First-principles data

NaLiLuSbS4 (space group No. 10) | revPBE0 | calculated band gap: 2.8 eV
P (phosphorus) (space group No. 221) | HSE06+D3(BJ) | volume: 14 Å³/atom; vs observed: P (Cmce): volume = 19.03 Å³/atom (293 K, diffraction)
Y4Sb3S (space group No. 25) | r²SCAN | volume: 29 Å³/atom
UTi2 (space group Fd-3m) | SevenNet-l3i5 (machine-learned potential) | energy of formation: 0.3 eV/atom
TaPt3Se8 (space group No. 12), +1.6% uniaxial strain parallel to [001] | r²SCAN | density of states within about 0.4 eV of the Fermi level: 0.272 states/eV per atom
SiSb4Te7 (space group No. 164), (0001) in-plane biaxial strain of +1.2% | r²SCAN+rVV10 | calculated band gap: 0.2 eV
Pt7Pb (space group Fm-3m), -1% biaxial strain in the (110) plane | SevenNet-0 (machine-learned potential) | volume: 16 Å³/atom
Mg3Y2Co2 (space group No. 65) | BEEF-vdW | energy of formation: -0.1 eV/atom
AuCoO2 (space group No. 194), -2.25% uniaxial strain parallel to [0001] | GGA-PBEsol | energy relative to the unstrained cell: 5.465 meV/atom | uniaxial stress, positive in tension: -7.351 GPa
TiTaPt2AlCu3 (space group No. 25) | EAM (force field) (remark: doubtful: it relaxed to a cell whose proportions differ from the given one's by over 8%) | shear modulus (Hill average): 41.09 GPa | Young's modulus (Hill average): 113.1 GPa | Poisson's ratio (Hill average): 0.376 | longitudinal speed of sound in a polycrystal: 4.112 km/s | transverse speed of sound in a polycrystal: 1.831 km/s | elastic Debye temperature: 254.2 K
Sr2AlNbO6 (strontium aluminum niobate) (space group No. 12) | BLYP | energy of formation: -3.3 eV/atom
TiRu3Al5 (space group No. 44), under an applied pressure of 10 GPa | GGA-PBEsol | density of states within about 0.2 eV of the Fermi level: 0.415 states/eV per atom
Ca2ZrS2Se2 (space group No. 139), under an applied pressure of 2 GPa | DFT-LDA | density of states within about 0.2 eV of the Fermi level: 0.105 states/eV per atom
Cs2HfF4Br2 (space group No. 12) | GGA-PBEsol | shear modulus (Hill average): 5.17 GPa | Young's modulus (Hill average): 13.67 GPa | Poisson's ratio (Hill average): 0.322 | transverse speed of sound in a polycrystal: 1.064 km/s | elastic Debye temperature: 117.6 K
Sr2SI2 (space group P-3m1) | rev-vdW-DF2 | lowest optical phonon at the zone centre (negative if imaginary): 46.44 cm⁻¹ | onset of strong absorption (10 per μm): 3.460 eV | reflectance at 589 nm: 14.99 % | refractive index at 589 nm: 2.264 | extinction coefficient at 589 nm: 0.000 | refractive index at 193 nm: 2.230
BaGaGeF (space group No. 129) | optB88-vdW | volume: 22 Å³/atom
SrPd5 (space group No. 216) | WC | density of states within about 0.2 eV of the Fermi level: 0.742 states/eV per atom
KRhGeS4 (space group No. 74) | HSE (remark: doubtful) | mean electron mass: 0.85 m_e
VTi2Si3C6 (space group P3m1), -2% uniaxial strain along [11-20] | optB88-vdW | calculated band gap: 0.0 eV
ordered Na0.8Li0.2I (space group No. 166), (11-20) in-plane biaxial strain of +2% | HSE | calculated band gap: 4.6 eV
ordered SrPd2As1.5Sb0.5 (space group No. 115) | optB88-vdW (remark: doubtful: it includes the strain energy of another functional's geometry) | energy of formation: -0.8 eV/atom
RuNi5 (space group No. 38), (010) in-plane biaxial strain of +3.6% | MACE-MPA-0 (machine-learned potential) | volume: 12 Å³/atom
GaSbSe (space group Cm) | r²SCAN+rVV10 | shortest distance from Se to its first shell of neighbours: 2.449 Å | longest distance from Se to its first shell of neighbours: 2.488 Å
CuFeO2 (space group C2/m), +2.4% biaxial strain in the (001) plane | MS2 | largest spin moment on one atom: 1.032 μB; vs observed: unstrained CuFeO2 (C2/m): ordered moment = 4.17 μB (for Fe, 4 K, neutron powder diffraction)